Simulation summary

Task: estimate the HSE03 result for P$_{\mathrm{S}}$ (site 3 of 5) in monoclinic NbHf$_{4}$S$_{10}$ (space group C2/m) (site fraction 1/30) (remark: doubtful: the cells may differ in a second way, such as a distortion that only some of them made, so their differences needn't come from the stated change).
Answer: density of states N(E) averaged over approximately E$_{F}$ ± 0.4 eV 0.050 states/eV per atom

Task: estimate the HSE06 hybrid DFT result for O$_{\mathrm{N}}$ in orthorhombic CsC$_{2}$N$_{2}$I$_{3}$ (space group Pmmn) (site fraction 1/8).
Answer: calculated largest E$_{g}$ near the Fermi energy 1.989 eV, calculated E$_{LUMO}$ − E$_{HOMO}$ 1.559 eV, M$_{tot}$ per cell 1 Bohr magnetons and maximum local spin moment 0.399 Bohr magnetons

Q: What does vdW-DF-C09 give for rhombohedral YMg$_{5}$ (10$\bar{1}$0) (space group R32) (4.8 Å slab)?
A: The density of states N(E) averaged over approximately E$_{F}$ ± 0.2 eV is 0.808 states/eV per atom.

Q: What does HSE06 hybrid DFT give for neutral Vac$_{\mathrm{Cd}}$ (next to 1 S and 3 Se) in orthorhombic Cd$_{3}$Mg$_{2}$SSe$_{4}$ (space group Imm2) (cell size N$_{atoms}$ = 30) (remark: doubtful: the moment doesn't fit the electron count, so bands are partly filled on this k-mesh)?
A: The calculated largest E$_{g}$ near the Fermi energy is 1.976 eV, the calculated E$_{LUMO}$ − E$_{HOMO}$ is 0.000 eV, the M$_{tot}$ per cell is 1 Bohr magnetons and the maximum local spin moment is 0.432 Bohr magnetons.

Q: What does r2SCAN meta-GGA give for the (100) surface of Ta5Mo2 (space group I4/mmm) (8.1 Å film)?
A: The work function φ is 3.8 eV.

Task: estimate the r2SCAN meta-GGA result for W$_{\mathrm{Mo}}$ in tetragonal Mo$_{2}$TaVO$_{10}$ (space group P4mm) (site fraction 1/4).
Answer: lattice parameter a 6.920 angstrom, c-axis length 3.962 angstrom, average distance from the impurity site to the 4 nearest atoms 1.778 angstrom and relative variation of the volume per atom 0.348 %

Q: What does PET-OMAD-S (machine-learned potential) give for the (100) surface of Ru4Rh5 (space group I4/mmm) (8.0 Å film)?
A: The surface energy σ is 2.8 J/m^2.

Task: estimate the HSE06 hybrid DFT result for the (100) surface of Hg2SnSiAs4 (space group I-4) (6.0 Å film).
Answer: calculated direct gap E$_{g}$,dir 1.597 eV

Task: estimate the r2SCAN meta-GGA result for tetragonal Nb$_{2}$Ti (space group I4/mmm).
Answer: lattice parameter a 3.308 angstrom and c-axis length 9.699 angstrom

Task: estimate the DFT (PBEsol) result for CsKI2O6 (space group Pm).
Answer: orientationally averaged electronic relative permittivity ε$_{r}$,∞ 3.904 and static refractive index n(0) averaged over directions 1.976

Task: estimate the r2SCAN meta-GGA result for tetragonal Mo$_{4}$W$_{5}$Nb (110) (space group P4/mmm) (8.9 Å slab).
Answer: average nearest-neighbor distance 2.665 angstrom, slab thickness between the outermost nuclei 6.917 angstrom and shortest interatomic distance 2.632 angstrom

Task: estimate the TM result for Pd$_{\mathrm{Rh}}$ in tetragonal RhTi$_{2}$ (space group I4/mmm) (site fraction 1/9) (remark: doubtful: it includes the strain energy of another functional's geometry).
Answer: substitution energy E$_{sub}$ 0.7 eV

Q: What does r2SCAN meta-GGA give for neutral H$_{\mathrm{i}}$ in hexagonal Sn$_{3}$Y$_{10}$As$_{3}$ (space group P$\bar{6}$2m) (cell size N$_{atoms}$ = 32)?
A: The density of states N(E) averaged over approximately E$_{F}$ ± 0.4 eV is 0.639 states/eV per atom.

Q: What does HSE06 hybrid DFT give for rhombohedral AgNiPt$_{2}$ (11$\bar{2}$0) (space group R$\bar{3}$m) (8.2 Å slab)?
A: The density of states N(E) averaged over approximately E$_{F}$ ± 0.2 eV is 0.283 states/eV per atom, the spin polarisation of the electronic states near the Fermi level is -42.17 % and the maximum local spin moment is 1.481 Bohr magnetons.

Task: estimate the HSE06 hybrid DFT result for Se$_{\mathrm{P}}$ in tetragonal Cu$_{5}$PdBaP$_{2}$ (space group P4/mmm) (site fraction 1/8).
Answer: substitution energy E$_{sub}$ -0.4 eV

Q: What does DFT-LDA give for ZrS3 (space group P21/m)?
A: The calculated largest E$_{g}$ near the Fermi energy is 0.997 eV and the calculated E$_{LUMO}$ − E$_{HOMO}$ is 0.997 eV.
As measured, it has a band gap of 2.0 eV (roughly, at an unstated temperature).